Computed values

When SbAs3 in R3m is calculated with LDA, the volumetric mass density is 6.388 g cm⁻³, the mean NN distance is 2.629 Å, the a is 3.911 Å, the c-axis length is 20.40 Å, the average distance from Sb to its 6 nearest neighbors is 2.907 Å and the average distance from As to its 6 nearest neighbors is 2.821 Å. We ran GGA-PBE on monoclinic gallium(III) sulfide in Cc and found that its volumetric mass density is 3.427 g cm⁻³, its mean NN distance is 2.290 Å, its a is 6.510 Å, its length of lattice vector b is 11.46 Å, its c-axis length is 6.463 Å and its conventional unit cell angle β is 108.6 deg. In the lab, it shows a density of 3.74 g/cm³ (α, monoclinic) and a = 11.117 Å (monoclinic ordered metal-deficient zinc blende, Cc setting, powder XRD, on the paper's own axes). When Zn4SO3 in P3m1 is calculated with GGA-PBEsol, the volumetric mass density is 5.278 g cm⁻³, the mean NN distance is 2.008 Å, the a is 3.367 Å, the c-axis length is 10.94 Å, the average distance from O to its 4 nearest neighbors is 2.007 Å and the average distance from S to its 4 nearest neighbors is 2.246 Å. We ran GGA-PBEsol on MgCd2ZnSe4 in I-4 and found that its volumetric mass density is 5.021 g cm⁻³, its mean NN distance is 2.509 Å, its a is 5.931 Å, its c-axis length is 11.85 Å and its average distance from Se to its 4 nearest neighbors is 2.570 Å. We ran r²SCAN on Hf5CP3N in Cm and found that its volumetric mass density is 10.69 g cm⁻³, its mean NN distance is 2.327 Å, its a is 10.92 Å, its length of lattice vector b is 5.012 Å, its c-axis length is 7.904 Å and its conventional unit cell angle β is 133.4 deg. When TaNb2WO8 in P-1 is calculated with GGA-PBEsol, the volumetric mass density is 8.165 g cm⁻³, the mean NN distance is 2.001 Å, the a is 4.940 Å, the length of lattice vector b is 5.647 Å, the c-axis length is 5.692 Å and the average distance from Nb to its 6 nearest neighbors is 2.052 Å. We ran GGA-PBE on LiScF4 in C2/m and found that its volumetric mass density is 3.080 g cm⁻³, its mean NN distance is 2.124 Å and its average distance from Li to its 8 nearest neighbors is 2.328 Å. When Pt6Li6Zn2SnGe in Fmm2 is calculated with LDA, the volumetric mass density is 11.43 g cm⁻³, the mean NN distance is 2.571 Å, the a is 8.563 Å, the length of lattice vector b is 11.03 Å, the c-axis length is 9.440 Å and the average distance from Sn to its 12 nearest neighbors is 2.742 Å.